Simulation summary

compound, symmetry, case, functional, remark, result, lab value
SrNiCuAu, Pm, biaxially strained by +0.5% in the (100) plane, r²SCAN, -, lattice constant a 5.722 Å; lattice constant b 4.299 Å; lattice constant c 7.266 Å; density 8.035 g/cm³; mean distance to the nearest neighbour 2.579 Å; shortest distance from Au to its first shell of neighbours 2.492 Å, -
Hf₂SnS₅Te, P3m1, biaxially strained by +1.5% in the (0001) plane, r2SCAN+D3(BJ), -, lattice constant a 3.739 Å; lattice constant c 18.04 Å; density 5.807 g/cm³; mean distance to the nearest neighbour 2.597 Å; shortest distance from S to its first shell of neighbours 2.520 Å; longest distance from S to its first shell of neighbours 2.593 Å, -
ZnVO₃, C2/c, ferromagnetic order, r²SCAN, -, lattice constant a 9.763 Å; lattice constant b 8.646 Å; lattice constant c 5.120 Å; density 5.083 g/cm³; mean distance to the nearest neighbour 1.869 Å; β of the conventional cell 96.43 °, -
Zr₃Pd₅, P4/mmm, -, r²SCAN, -, lattice constant a 3.464 Å; lattice constant c 11.73 Å; density 9.509 g/cm³; mean distance to the nearest neighbour 2.799 Å; shortest distance from Pd to its first shell of neighbours 2.759 Å; longest distance from Pd to its first shell of neighbours 2.954 Å, -
CrPt₃, I4/mmm, ↑↑ spin arrangement, GGA-PBEsol, -, lattice constant a 3.843 Å; lattice constant c 7.752 Å; density 18.48 g/cm³; mean distance to the nearest neighbour 2.717 Å, -
Ga2AlN2P, Imm2, -, r²SCAN, -, lattice constant a 3.396 Å; lattice constant b 10.14 Å; lattice constant c 4.792 Å; density 4.539 g/cm³; mean distance to the nearest neighbour 1.989 Å; shortest distance from Ga to its first shell of neighbours 1.970 Å, -
B₂Al₅P₇, R3m, at 4 GPa, r²SCAN, -, lattice constant a 3.636 Å; lattice constant c 63.65 Å; density 2.552 g/cm³; mean distance to the nearest neighbour 2.175 Å; shortest distance from P to its first shell of neighbours 1.957 Å; longest distance from P to its first shell of neighbours 2.339 Å, -
gamma-glycine (C₂H₅NO₂), P3₁, at 2 GPa, HSE06+D3, -, lattice constant a 6.808 Å; lattice constant c 5.395 Å; density 1.727 g/cm³; mean distance to the nearest neighbour 1.117 Å; shortest distance from H to its first shell of neighbours 1.032 Å; longest distance from H to its first shell of neighbours 1.089 Å, "C2H5NO2 (P32) at ambient pressure: a = 7.014, c = 5.483 Å (173 K, diffraction)"
Zr₈Co₂N, C2/m, -, r²SCAN, -, lattice constant a 16.03 Å; lattice constant b 3.294 Å; lattice constant c 7.910 Å; density 6.887 g/cm³; mean distance to the nearest neighbour 2.447 Å; β of the conventional cell 95.73 °, -
NaNbWO₆, P4̄2₁m, biaxially strained by +1% in the (001) plane, HSE, -, lattice constant a 4.785 Å; lattice constant c 9.887 Å; density 5.805 g/cm³; mean distance to the nearest neighbour 1.911 Å; shortest distance from Nb to its first shell of neighbours 1.888 Å; longest distance from Nb to its first shell of neighbours 2.059 Å, -
Nb₃W₄Mo, P4/mmm, [110] axis strained uniaxially by -2%, r²SCAN, -, lattice constant a 3.195 Å; lattice constant c 12.93 Å; density 13.97 g/cm³; mean distance to the nearest neighbour 2.739 Å; shortest distance from Mo to its first shell of neighbours 2.717 Å; longest distance from Mo to its first shell of neighbours 2.773 Å, -
NaS (sodium disulfide), Cmce, -, HSE, -, lattice constant a 7.650 Å; lattice constant b 7.606 Å; lattice constant c 6.397 Å; density 1.965 g/cm³; mean distance to the nearest neighbour 2.454 Å; shortest distance from S to its first shell of neighbours 2.116 Å, "NaS (α, Na2O2 type, P-62m): density 2.01 g/cm³"
V3Mn4Si, R-3m, -, GGA-PBEsol, -, lattice constant a 3.982 Å; lattice constant c 19.62 Å; density 7.410 g/cm³; mean distance to the nearest neighbour 2.420 Å; shortest distance from V to its first shell of neighbours 2.407 Å; longest distance from V to its first shell of neighbours 2.860 Å, -
scheelite-type potassium pertechnetate, -, biaxially strained by +1.6% in the (001) plane, GGA-PBEsol, -, lattice constant a 5.745 Å; lattice constant c 12.41 Å; density 3.259 g/cm³; mean distance to the nearest neighbour 1.890 Å; shortest distance from O to its first shell of neighbours 1.713 Å; longest distance from O to its first shell of neighbours 1.713 Å, "unstrained KTcO4 (scheelite, I41/a): a = 5.63, c = 12.867 Å"
Ti4NiRh, P4/mmm, -1% biaxial strain in the (001) plane, r²SCAN, -, lattice constant a 2.999 Å; lattice constant c 9.843 Å; density 6.624 g/cm³; mean distance to the nearest neighbour 2.637 Å; shortest distance from Rh to its first shell of neighbours 2.666 Å; longest distance from Rh to its first shell of neighbours 2.666 Å, -
Cu₂SiSe₃, P2₁/c, biaxially strained by -0.75% in the (001) plane, GGA-PBEsol, -, lattice constant a 6.290 Å; lattice constant b 6.374 Å; lattice constant c 13.43 Å; density 5.444 g/cm³; mean distance to the nearest neighbour 2.326 Å; shortest distance from Si to its first shell of neighbours 2.256 Å, "unstrained Cu2SiSe3 (β, monoclinic, Cc): density 5.237 g/cm³ (X-ray density)"
Mg₂Pb₅S₅Se₂, R3m, -, r²SCAN, -, lattice constant a 4.098 Å; lattice constant c 71.71 Å; density 6.701 g/cm³; mean distance to the nearest neighbour 2.888 Å, -
TaPb₂, Fddd, [010] axis strained uniaxially by +1%, r²SCAN, -, lattice constant a 5.836 Å; lattice constant b 10.09 Å; lattice constant c 19.82 Å; density 13.55 g/cm³; mean distance to the nearest neighbour 2.961 Å; shortest distance from Pb to its first shell of neighbours 2.948 Å, -
LaPdZn, Pnma, +1% uniaxial strain along [001], r²SCAN, -, lattice constant a 7.195 Å; lattice constant b 4.390 Å; lattice constant c 8.195 Å; density 7.972 g/cm³; mean distance to the nearest neighbour 2.788 Å; shortest distance from Zn to its first shell of neighbours 2.694 Å, -
MgPb₃S₃Se, Pmmm, -, r²SCAN, -, lattice constant a 4.082 Å; lattice constant b 5.924 Å; lattice constant c 8.404 Å; density 6.710 g/cm³; mean distance to the nearest neighbour 2.828 Å, -
VAu, P4/mmm, +3% uniaxial strain along [001], r²SCAN, doubtful, lattice constant a 2.689 Å; lattice constant c 4.223 Å; mean distance to the nearest neighbour 2.689 Å; shortest distance from Au to its first shell of neighbours 2.689 Å; mean transverse strain -1.271 %, -
KTlCl₄, I4₁/a, -, HSE, -, lattice constant a 7.021 Å; lattice constant c 15.70 Å; density 3.305 g/cm³; mean distance to the nearest neighbour 2.581 Å; shortest distance from Cl to its first shell of neighbours 2.446 Å; longest distance from Cl to its first shell of neighbours 2.446 Å, "a = 6.892, c = 15.327 Å (diffraction)"
HfTi₂SnS₈, P3m1, at 2 GPa, HSE06+D3, -, lattice constant a 3.492 Å; lattice constant c 22.90 Å; density 4.459 g/cm³; mean distance to the nearest neighbour 2.466 Å; shortest distance from Hf to its first shell of neighbours 2.500 Å; longest distance from Hf to its first shell of neighbours 2.502 Å, -
La₂Ni₄InSi₃, P4̄m2, -, r²SCAN, -, lattice constant a 4.168 Å; lattice constant c 9.834 Å; density 6.917 g/cm³; mean distance to the nearest neighbour 2.546 Å, -